DFT results

hybrid DFT (HSE06) gives monoclinic CaI4Tl2 [No. 12] (remark: doubtful: the cell's symmetry or starting geometry may have kept it from a lower structure) a theoretical smallest direct gap of 3.549 eV. PET-MAD-S 1.6 (machine-learned potential) gives tetragonal CuGaGe [No. 129] a minimum optical phonon frequency ω_min at the Γ point (imaginary modes negative) of 75.88 cm^-1. SCAN gives L10 MnPd (-0.75% uniaxial strain parallel to [110]) a magnetic moment per atom of 0.0 μB per atom. RPA@r²SCAN predicts that V2Os [P-3m1] has a formation energy per atom of -0.4 eV per atom. DFT (PBEsol) gives rhombohedral Cd4SSeTe2 [No. 160] a formation energy per atom of -0.5 eV per atom. vdW-DF3-opt2 predicts that tetragonal CCaSnY2 [No. 123] has a formation energy per atom of -0.6 eV per atom. DFT (PBEsol) predicts that monoclinic Ca4CdSe6Sr [No. 12] ((010)-plane biaxial strain: -3.6%) (remark: without LO-TO splitting) has a highest Γ-point phonon frequency of 247 cm^-1. r²SCAN+SOC predicts that CsMnSe2 [I-4m2] has a magnetic moment per atom of 1.0 μB per atom. optB86b-vdW gives B2 RuTi a DOS within ~0.2 eV of EF of 0.261 states/eV per atom and an average Fermi velocity of 7.164 10⁵ m/s. PET-OMAD-S+D3(BJ) (machine-learned potential) gives trigonal Hg3Mg2S8Zn3 [No. 156] an elastic stiffness c44 of 15.09 GPa, a ν (Hill average) of 0.374, a longitudinal wave velocity of the polycrystalline aggregate of 4.167 km/s, a transverse elastic wave velocity in the polycrystal of 1.866 km/s and an elastic Debye temperature θD of 225.2 K. DFT (PBEsol) predicts that tetragonal Ba2F6Mg [No. 139] has a theoretical Eg of 7.0 eV. hybrid DFT (HSE06) gives cubic Cu4InNb [No. 216] a magnetic moment per atom of 0.3 μB per atom. DFT (PBEsol) predicts that orthorhombic Mo4TaW3 [No. 47] ((100)-plane biaxial strain: -1.5%) (remark: doubtful) has a strain energy of 13.11 meV atom⁻¹. HISS gives rhombohedral manganese metasilicate (MnSiO3) [No. 148] ((0001)-plane biaxial strain: +0.8%) a volume of 9 Å³ per atom. Experimentally, unstrained MnSiO3 (P-1) has a volume of 11.60 Å³/atom (diffraction). hybrid DFT (HSE06) predicts that WTiMo2Te8 [Pmm2] has a DOS within ~0.4 eV of EF of 0.320 states/eV per atom. TM gives MgLaPd2Al [I-4m2] a DOS within ~0.2 eV of EF of 0.570 states/eV per atom. r²SCAN+rVV10 gives CsTl2BiF6 [R3] a formation energy per atom of -2.4 eV per atom. DFT (r2SCAN) gives tetragonal C2CrMoNbV [No. 99] a volume of 11 Å³ per atom. DFT (PBEsol) gives rhombohedral CaLu2O6Sn [No. 146] a conduction-band effective mass of 0.41 m_e. hybrid DFT (HSE06) gives orthorhombic ordered Cd0.75Zn0.25Te [No. 25] a theoretical smallest direct gap of 1.603 eV. optB86b-vdW predicts that tetragonal PdPtTi2 [No. 123] has a volume of 15 Å³ per atom. rev-vdW-DF2 predicts that hexagonal Au5Sc [No. 189] has a volume of 18 Å³ per atom. DFT (PBEsol) gives monoclinic B3CZr4 [No. 10] a DOS within ~0.2 eV of EF of 0.425 states/eV per atom, a shear modulus (VRH average) of 105.2 GPa, a Hill-averaged Young's modulus of 264.9 GPa, a ν (Hill average) of 0.260, a longitudinal wave velocity of the polycrystalline aggregate of 7.275 km/s and a transverse elastic wave velocity in the polycrystal of 4.146 km/s. hybrid DFT (HSE06) gives tetragonal NiRu2Y3 [No. 123] (biaxially strained by +2% in the (110) plane, cell otherwise fixed) a minimum optical phonon frequency ω_min at the Γ point (imaginary modes negative) of 59.13 cm^-1. PET-OMAD-S (machine-learned potential) predicts that Ga5PAs4 [I-4] has a shear modulus (VRH average) of 38.29 GPa, a Hill-averaged Young's modulus of 96.32 GPa, an elastic stiffness c11 of 108.8 GPa, an elastic stiffness c12 of 40.32 GPa, an elastic stiffness c13 of 49.58 GPa and an elastic stiffness c33 of 100.2 GPa. DFT (PBEsol) predicts that GaAl2NP2 [Imm2] (at 4.5 GPa) has a theoretical Eg of 0.4 eV. hybrid DFT (HSE06) gives Hf4CoP [I422] a theoretical Eg of 0.0 eV. hybrid DFT (HSE06) gives K2HfRuO6 [Fm-3m] (on the lattice of K2NbRuO6) (remark: doubtful: a missing or small moment may come from starting with too little spin, or none) a theoretical Eg of 0.0 eV. DFT (r2SCAN) gives trigonal HfN4NbV2 [No. 156] a basal-plane resistivity due to electron-phonon scattering at room temperature of 24.76 micro-ohm cm, a c-axis electron-phonon resistivity at room temperature of 294.0 micro-ohm cm, an EPC constant λ of 0.232 and an electron mean free path λ (300 K) of 7.568 nm. DFT (r2SCAN) gives trigonal BiGaO6Se [No. 149] a formation energy per atom of -1.2 eV per atom. DFT (r2SCAN) gives tetragonal Pt3W [No. 139] a DOS within ~0.2 eV of EF of 0.644 states/eV per atom, an average Fermi velocity of 4.482 10⁵ m/s, a Drude plasma energy ħω_p averaged over directions of 5.175 eV, an ωp (basal plane) of 5.682 eV, a c-axis Drude plasma frequency of 3.971 eV and a bulk resistivity × MFP, directional mean of 9.498 10⁻¹⁶ Ω m². EAM (force field) predicts that CoPt5Ni2 [I4/mmm] has a B0 of 244 GPa.